Calculated properties

| Formula | Symmetry | Case | Theory | Remark | Result | measured |
|---|---|---|---|---|---|---|
| brownmillerite-type Ca2Al2O5 | - | Rh substituting for Al (4-fold site), 1 in 8 | r2SCAN | - | a-axis lattice constant 14.84 angstrom; lattice constant b 5.331 angstrom; lattice parameter c 5.215 angstrom; average nearest-neighbor distance at the 4-coordinate dopant site 1.993 angstrom; ΔV/V (per-atom volumes) 1.588 % | - |
| Ca3Ir4Si4 | I-42m | - | r2SCAN | - | a-axis lattice constant 7.424 angstrom; lattice parameter c 7.417 angstrom | - |
| TaFeCo4 | F-43m | - | PBEsol | - | a-axis lattice constant 6.523 angstrom | - |
| Na2YTlBr6 | R3, no. 146 | - | r2SCAN | - | a-axis lattice constant 7.501 angstrom; lattice parameter c 20.57 angstrom | - |
| Ca3Cu2Zn2P4 | P-3m1, no. 164 | Sb substituting for P (3-fold site), 1 in 12 | r2SCAN | - | a-axis lattice constant 4.056 angstrom; lattice parameter c 14.76 angstrom; average nearest-neighbor distance at the 3-coordinate dopant site 2.517 angstrom; ΔV/V (per-atom volumes) 2.725 % | - |
| Ba2Cu3BiO6 | P4/mmm, no. 123 | - | r2SCAN | - | a-axis lattice constant 3.880 angstrom; lattice parameter c 12.06 angstrom; ρ 7.045 g cm⁻³; mean distance to the closest neighbouring atom 2.094 angstrom; shortest interatomic contact 1.790 angstrom | - |
| BaMgTe2O7 | Ama2, no. 40 | Se substituting for O (site 1 of 5), 1 in 28 | HSE06 | - | a-axis lattice constant 5.640 angstrom; lattice constant b 15.70 angstrom; lattice parameter c 7.312 angstrom; average nearest-neighbor distance at the 2-coordinate dopant site 2.560 angstrom; ΔV/V (per-atom volumes) 3.429 % | - |
| La2AsBi | R-3m, no. 166 | - | r2SCAN | - | a-axis lattice constant 4.529 angstrom; lattice parameter c 22.41 angstrom; ρ 7.029 g cm⁻³; mean distance to the closest neighbouring atom 3.175 angstrom; shortest interatomic contact 3.134 angstrom | - |
| CrTiWN3 | P3m1, no. 156 | - | r2SCAN | - | a-axis lattice constant 2.825 angstrom; lattice parameter c 8.153 angstrom | - |
| Ni2Ge3O8 | C2/m, no. 12 | - | HSE06 | - | a-axis lattice constant 9.636 angstrom; lattice constant b 5.693 angstrom; lattice parameter c 4.887 angstrom; ρ 5.795 g cm⁻³; mean distance to the closest neighbouring atom 1.883 angstrom; angle between the a and c axes of the conventional cell 98.03 degrees | - |
| Zr3CAs | Cmcm, no. 63 | P substituting for As, 1 in 6 | r2SCAN | - | a-axis lattice constant 3.513 angstrom; lattice constant b 11.17 angstrom; lattice parameter c 8.761 angstrom; average nearest-neighbor distance at the 8-coordinate dopant site 2.798 angstrom; ΔV/V (per-atom volumes) -0.593 % | - |
| Ba2MnO3 | C2/c | - | HSE06 | not the ground state | a-axis lattice constant 5.955 angstrom; lattice constant b 11.51 angstrom; lattice parameter c 12.63 angstrom; angle between the a and c axes of the conventional cell 93.35 degrees | - |
| rhombohedral BiFeO3 | - | Na substituting for Fe, 1 in 8 | r2SCAN | - | a-axis lattice constant 5.584 angstrom; lattice parameter c 13.92 angstrom; average nearest-neighbor distance at the 6-coordinate dopant site 2.231 angstrom; ΔV/V (per-atom volumes) 0.634 % | - |
| TiCo15Al16 | Fm-3m, no. 225 | - | r2SCAN | doubtful | a-axis lattice constant 11.44 angstrom | - |
| W3MoSe5Te3 | P1 | S substituting for Te (next to 3 W), 1 in 12 | r2SCAN+rVV10 | - | a-axis lattice constant 3.373 angstrom; lattice constant b 5.833 angstrom; lattice parameter c 14.11 angstrom; average nearest-neighbor distance at the 3-coordinate dopant site 2.415 angstrom; ΔV/V (per-atom volumes) -0.910 % | - |
| La2Cu2O5 | Pbam, no. 55 | - | r2SCAN | - | a-axis lattice constant 5.444 angstrom; lattice constant b 10.50 angstrom; lattice parameter c 3.891 angstrom | a = 5.546, b = 10.472, c = 3.88 Å (296 K, diffraction, on the paper's own axes) |
| CoCuIn2 | P6/mmm | Mg substituting for In (next to 6 Cu), 1 in 18 | r2SCAN | - | a-axis lattice constant 5.243 angstrom; lattice parameter c 8.998 angstrom; average nearest-neighbor distance at the 6-coordinate dopant site 2.612 angstrom; ΔV/V (per-atom volumes) -0.488 % | - |
| Zr6NO | R32, no. 155 | - | r2SCAN | - | a-axis lattice constant 5.656 angstrom; lattice parameter c 31.41 angstrom | - |
| Zr3S2Te4 | P3m1 | Bi substituting for Zr (site 2 of 3), 1 in 12 | r2SCAN+D3(BJ) | - | a-axis lattice constant 3.905 angstrom; lattice parameter c 19.52 angstrom; average nearest-neighbor distance at the 6-coordinate dopant site 3.030 angstrom; ΔV/V (per-atom volumes) 1.901 % | - |
| Mg4YPt2 | P4_2/mnm, no. 136 | In substituting for Mg, 1 in 32 | r2SCAN | - | a-axis lattice constant 7.947 angstrom; lattice parameter c 4.452 angstrom; average nearest-neighbor distance at the 9-coordinate dopant site 2.923 angstrom; ΔV/V (per-atom volumes) 0.160 % | - |
| gamma-InSe | R3m, no. 160 | Nb substituting for Se (site 1 of 2), 1 in 14 | r2SCAN+D3(BJ) | - | a-axis lattice constant 4.054 angstrom; lattice parameter c 24.20 angstrom; average nearest-neighbor distance at the 3-coordinate dopant site 2.677 angstrom; ΔV/V (per-atom volumes) -3.244 % | - |
| CaGeO3 wollastonite | - | Fe substituting for Ge (site 3 of 3), 1 in 6 | HSE06 | - | a-axis lattice constant 7.323 angstrom; lattice constant b 7.598 angstrom; lattice parameter c 8.114 angstrom; average nearest-neighbor distance at the 4-coordinate dopant site 1.779 angstrom; ΔV/V (per-atom volumes) -0.006 % | - |
| RuCo3Ge3Si | R3, no. 146 | - | r2SCAN | - | a-axis lattice constant 6.617 angstrom; lattice parameter c 7.981 angstrom | - |
| Ir3RhAl4 | I4/mmm | Zn substituting for Al, 1 in 16 | r2SCAN | - | a-axis lattice constant 4.226 angstrom; lattice parameter c 11.96 angstrom; average nearest-neighbor distance at the 8-coordinate dopant site 2.606 angstrom; ΔV/V (per-atom volumes) -0.094 % | - |